- AgInO in Cmme, orthorhombic, 9 GPa: GGA-PBEsol cell length a 6.958 Å, lattice constant b 8.622 Å, c 3.159 Å, ρ 8.366 g/cm3, average nearest-neighbor distance 2.131 Å, average distance from the Ag site to its 2 nearest neighbors 2.101 Å
- InBr in Cmcm, orthorhombic: DFT-LDA average volume per atom 29 Å³/atom [experimental value: volume 32.67 Å³/atom (diffraction)]
- Co3Mn in Pm-3m, cubic: PET-OMat-S (machine-learned potential) average volume per atom 10 Å³/atom
- AlLuO3 in P6_3/mmc, hexagonal: GGA-PBE average volume per atom 12 Å³/atom
- In2AlGaSe6 in R3: RPBE (remark: doubtful) DOS within ~0.2 eV of EF 0.016 states/eV per atom
- ScInN2 in P-4m2: GGA-PBE E_f -0.8 eV atom⁻¹
- ordered W0.6Mo0.4Si2 in C2/m, monoclinic: GGA-PBEsol E_f -0.5 eV atom⁻¹
- SnHfSr2O6 in I4/m, tetragonal: GGA-PBEsol static dielectric constant κ 24
- TiNi austenite: GGA-PBEsol average volume per atom 13 Å³/atom [experimental value: TiNi (P21/m): volume 13.73 Å³/atom (diffraction)]
- B2 AlNi: DFT-LDA DOS within ~0.2 eV of EF 0.395 states/eV per atom, average electron speed at the Fermi level 7.626 10⁵ m/s
- SiZrN2 in P4/mmm, tetragonal: PET-OMAD-S (machine-learned potential) elastic stiffness c44 35.52 GPa, ν (Hill average) 0.314, speed of sound (longitudinal, polycrystalline) 7.275 km s⁻¹, polycrystalline transverse sound velocity 3.790 km s⁻¹, θD^el 566.8 K
- Cu2PF in P-4m2, tetragonal: vdW-DF-cx (remark: doubtful: it relaxed to a cell whose proportions differ from the given one's by over 8%) E_f -0.4 eV atom⁻¹